{"formula": "Ti₂NbIr", "sg": "#131", "xc": "HSE06", "near-Fermi-level density of states (DOS, window half-width ≈ 0.2 eV) [states/eV per atom]": 0.744}
{"formula": "AlMo5", "sg": "Cmmm", "xc": "HSE06", "near-Fermi-level density of states (DOS, window half-width ≈ 0.2 eV) [states/eV per atom]": 0.415, "Voigt–Reuss–Hill shear modulus [GPa]": 109.9, "Hill-averaged Young's modulus [GPa]": 286.8, "Voigt-Reuss-Hill Poisson ratio ν_VRH": 0.305, "longitudinal sound velocity v_l (polycrystalline) [km/s]": 6.533, "v_t (polycrystal) [km/s]": 3.460}
{"formula": "ScGaN₂", "sg": "#10", "case": "keeping the ScAlN₂ lattice", "xc": "HSE06", "computed E_gap [eV]": 2.45}
{"formula": "CaLaSe2", "sg": "P4/mmm", "xc": "PET-OMAD-S (machine-learned potential)", "volume [A^3/atom]": 26.4}
{"formula": "SnSeS₄", "sg": "#10", "case": "under 2 GPa", "xc": "r2SCAN+rVV10", "d_max from Sn to its first coordination shell [angstrom]": 2.552, "ΔV/V [%]": -5.535}
{"formula": "BaAg2SnTe4", "sg": "I222", "xc": "PBEsol", "volume [A^3/atom]": 32.4}
{"formula": "LaZn₄Pd", "sg": "#216", "xc": "PET-MAD-S 1.6 (machine-learned potential)", "frequency of the lowest Γ-point optical mode (negative values denote imaginary frequencies) [cm^-1]": 42.50}
{"formula": "Cd₃Hg₃Se₅Te", "sg": "#156", "case": "under biaxial strain of -1% in the (101̄0) plane", "xc": "Stillinger-Weber (force field)", "energy relative to the unstrained structure [meV/atom]": 1.597, "mean in-plane normal stress in the tension-positive convention [GPa]": -0.893}
{"formula": "ZrNbSn", "sg": "#139", "case": "under biaxial strain of +1% in the (110) plane", "xc": "PBEsol", "volume [A^3/atom]": 21.0}
{"formula": "bcc SF₆", "sg": "#229", "case": "under 4 GPa", "xc": "HSE06+D3", "remark": "doubtful: two programs disagree under rVV10", "volume [A^3/atom]": 11.6, "observed": "SF6 (C2/m) at ambient pressure: volume 12.64 Å³/atom (diffraction)"}
{"formula": "GaAlTe₃", "sg": "#155", "xc": "PBEsol", "near-Fermi-level density of states (DOS, window half-width ≈ 0.2 eV) [states/eV per atom]": 0.134, "Voigt–Reuss–Hill shear modulus [GPa]": 16.55, "Hill-averaged Young's modulus [GPa]": 45.19, "elastic constant C11 [GPa]": 85.52, "elastic constant C12 [GPa]": 49.66, "elastic constant C13 [GPa]": 35.62}
{"formula": "ZrMoSi₂", "sg": "#26", "xc": "r2SCAN", "E_form [eV/atom]": -0.50}